Simulation summary

## Y2FeAl6 (space group Fm-3m)
HSE06 hybrid DFT results
remark: doubtful
mean atomic volume: 18.7 Å3/atom

## Ti5Se2S2 (space group C2/m)
PET-OMAD-S (machine-learned potential) results
mean atomic volume: 16.7 Å3/atom

## Au3TaSe4 (space group P-43m)
r2SCAN meta-GGA results
mean atomic volume: 28.1 Å3/atom

## Co4PdNi3 (space group C2/m)
PET-OMat-S (machine-learned potential) results
mean atomic volume: 11.5 Å3/atom

## SrSiS3 (space group Pm-3m)
mBEEF results
mean atomic volume: 20.1 Å3/atom

## Pt4Mg5Ga (space group C2/m)
PET-OMat-S (machine-learned potential) results
mean atomic volume: 18.4 Å3/atom

## In2Ga2N3As (space group R3m)
PET-OMat-S (machine-learned potential) results
mean atomic volume: 16.6 Å3/atom

## GaAl4P2As3 (space group Imm2)
HSE06 hybrid DFT results
mean atomic volume: 21.8 Å3/atom

## Y2ZnIn (space group P4/mmm)
r2SCAN+SOC results
mean atomic volume: 24.5 Å3/atom

## Fe2Co3 (space group R-3m)
r2SCAN meta-GGA results
mean atomic volume: 11.3 Å3/atom

## Y3AlS (space group R-3m)
vdW-DF2 results
mean atomic volume: 28.6 Å3/atom

## Ag2CuPS4 (space group I-4)
DFT (PBEsol) results
mean atomic volume: 19.4 Å3/atom

## AgCu2I4 (space group C2)
r2SCAN meta-GGA results
mean atomic volume: 32.4 Å3/atom

## FeRh4Si2 (space group R-3m)
DFT (PBEsol) results
mean atomic volume: 13.5 Å3/atom

## FrNaH2 (space group P4/nmm)
HSE06 hybrid DFT results
mean atomic volume: 23.6 Å3/atom

## Mg2Ga (space group P-62m)
PET-OMat-S (machine-learned potential) results
mean atomic volume: 20.8 Å3/atom
measured: Mg2Ga (P-62c): volume = 20.15 Å³/atom (diffraction)